Computed values

At the r2SCAN meta-GGA level, scandium zirconium nickel telluride (Sc3Zr3NiTe2) [P-62m, hexagonal] shows a mean Bader basin volume (Sc) of 13.3 Å³, a mean Bader basin volume (Zr) of 20.8 Å³, a mean Bader basin volume (Ni) of 24.1 Å³ and a mean Bader basin volume (Te) of 34.1 Å³. At the r2SCAN+rVV10 level, Y4SbSe3 [Cmmm, orthorhombic] shows a mean Bader charge (Y) of 1.70 e, a mean Bader charge (Sb) of -1.84 e and a mean Bader charge (Se) of -1.65 e. According to r2SCAN meta-GGA, Nb4BSe5 [C2/m] has an interband ε2 (3 eV) of 11 and an interband ε2 (5 eV) of 11. According to r2SCAN meta-GGA, tantalum nickel boride (TaNiB2) [Pnma, orthorhombic] has a colour CIELAB (L*) of 77, a colour CIELAB (a*) of 0.00, a colour CIELAB (b*) of 4 and a colour CIELAB (C*) of 4. At the r2SCAN meta-GGA level, IrPTe [Pca21] shows a calculated least direct gap of 1.65 eV and a calculated band gap with spin-orbit coupling of 0.88 eV. At the r2SCAN meta-GGA level, copper chromium tin sulfide (Cu3Cr8SnS16) [R3m, rhombohedral] (remark: metallic, and in good metals electrons carry most of the heat) shows a bulk over shear modulus of 2.41, a longitudinal sound speed of 5.92 km/s, a transverse sound speed of 3.06 km/s, a mean sound speed of 3.43 km/s, a Debye temperature of 391 K and a minimum lattice thermal conductivity of 0.98 W/(m K). According to r2SCAN meta-GGA, Tm2Zn17 [R-3m] has a shear modulus of 62.9 GPa, a Young's modulus of 155 GPa, a Poisson ratio of 0.23, a density of 8.32 g/cm³, a hydrostatic bulk modulus of 97.7 GPa and a universal anisotropy index of 0.03. At the r2SCAN meta-GGA level, MgCu2-type Rh2Ba shows a permittivity at 633 nm (ε1) of -3.6 and a permittivity at 633 nm (ε2) of 23. According to r2SCAN meta-GGA, intermetallic Sc2NbFe9 [R-3m, rhombohedral] has a nearest neighbours (Fe–Fe) of 2.43 Å, a nearest neighbours (Nb–Fe) of 2.83 Å and a nearest neighbours (Sc–Fe) of 2.83 Å. At the r2SCAN meta-GGA level, Zr2Cu2Zn [P4/mbm] shows a field gradient Vzz (Zr) of -6.08 ×10²¹ V/m², a field gradient's asymmetry (Zr) of 0.79, a quadrupole coupling size (Zr) of 25.9 MHz, a highest NQR line (Zr) of 7.10 MHz, a field gradient Vzz (Cu) of -2.11 ×10²¹ V/m² and a field gradient's asymmetry (Cu) of 0.86. At the r2SCAN+U level, thallium magnesium manganese oxide (TlMg4Mn6O15) [R32, rhombohedral] shows an effective density of valence states at 300 K of 9.7e+19 per cm³, a distance to the next valence band of its spin of 0.03 eV and a distance to the valence top of the other spin of 1.41 eV. At the r2SCAN meta-GGA level, yttrium ruthenium germanide (Y3Ru2Ge4) [C2/m, monoclinic] shows a mean Bader charge (Y) of 1.67 e, a mean Bader charge (Ru) of -0.89 e and a mean Bader charge (Ge) of -0.80 e. At the r2SCAN meta-GGA level, YCoSiN [P4/nmm] shows a resistivity times mean free path along worst axis of 19.0 ×10⁻¹⁶ Ω m². According to r2SCAN+rVV10, bcc antimony has a mean Bader basin volume (Sb) of 26.5 Å³. At the r2SCAN+rVV10 level, BaLaInS4 [P21/m] (remark: elastically unstable) shows a density of 4.49 g/cm³. According to r2SCAN+rVV10 shifted to the HSE06 gap, C30H38N6O4 [P-1, triclinic] has an onset of direct absorption at 1 per μm of 3.89 eV, a calculated onset above band gap of 0.09 eV, an onset of direct absorption at 10 per μm of 4.28 eV, a direct absorption at 589 nm of 0.00 per μm and an efficiency of an ideal solar cell 0.5 μm thick by direct absorption of 0.1 %. At the r2SCAN+U level, strontium iron tin oxide (Sr4FeSnO8) [P4/mmm, tetragonal] shows a plasma frequency of 1.59 eV, a rms Fermi velocity of 5.69 ×10⁵ m/s, a resistivity times mean free path of 114 ×10⁻¹⁶ Ω m², a lowest plasma frequency of 0.02 eV, a highest plasma frequency of 1.94 eV and a resistivity times mean free path along best axis of 76.1 ×10⁻¹⁶ Ω m². At the r2SCAN+rVV10 level, UGd3O4Br4 [Amm2, orthorhombic] shows an energy above hull of 1 meV/atom, a cohesive energy of 6.11 eV/atom, a density of 7.49 g/cm³ and a formation energy with spin-orbit coupling of -3.079 eV/atom. At the r2SCAN meta-GGA level, intermetallic La3MnFe8 [R3m, rhombohedral] shows a formation energy of 0.2 eV per atom. According to r2SCAN meta-GGA, thorium nickel hydride (ThNi2H2) [P6/mmm, hexagonal] has a volume of 11 Å³ per atom. In the lab, it shows a volume of 10.25 Å³/atom (diffraction). According to r2SCAN+rVV10 shifted to the HSE06 gap, RuI3Cl [Cmcm] has a calculated onset above band gap of 0.31 eV, an onset of direct absorption at 10 per μm of 1.32 eV, a direct absorption at 589 nm of 27 per μm and an efficiency of an ideal solar cell 0.5 μm thick by direct absorption of 20.0 %. At the r2SCAN+rVV10 level, NbKCs2Po4 [I-42m, tetragonal] shows a hole mass (in the ab plane) of 0.73 m_e and a hole mass (along c) of 1.2 m_e. At the r2SCAN meta-GGA level, ScRuSb [Pnma] shows an absorption of a small sphere in water (400 to 700 nm) of 12 μm²/μm³ and an absorption of a small sphere in water (700 to 1350 nm) of 4.3 μm²/μm³. According to r2SCAN meta-GGA, PtAu6Zn [I4/mmm] has a mean Bader basin volume (Pt) of 18.0 Å³, a mean Bader basin volume (Au) of 17.6 Å³ and a mean Bader basin volume (Zn) of 10.8 Å³.